First-principles data

cadmium oxide (CdO) (Fm-3m, no. 225), biaxial ε∥ = -1.6%, (001) plane by DFT-PBEsol → volume 12.8 Å³/atom [observed: unstrained CdO (Fm-3m): volume = 12.94 Å³/atom (diffraction)]
Al3 Ni1 Pd1 Pt1 Zr3 (P-6, no. 174) by DFT-r2SCAN → volume 17.1 Å³/atom
Ti2Nb4CN5 (P3m1) by PET-OMat-S (machine-learned potential) → volume 10.8 Å³/atom
yttrium copper silver carbide (Y2CuAgC) (P4/mmm, no. 123) by optB88-vdW → volume 19.1 Å³/atom
indium gallium nitride (In2GaN3) (P-3m1, no. 164), -1.5% axial strain in the [0001] direction by GFN1-xTB (tight binding) → volume 13.0 Å³/atom
AlVO4 (F-43m) by BLYP → volume 21.9 Å³/atom
magnesium platinum palladium silicide (MgPtPdSi) (Pmmm, no. 47) by SCAN → volume 14.1 Å³/atom
intermetallic TiFePt2 (Fmmm, no. 69) by PET-OMat-S (machine-learned potential) → volume 14.5 Å³/atom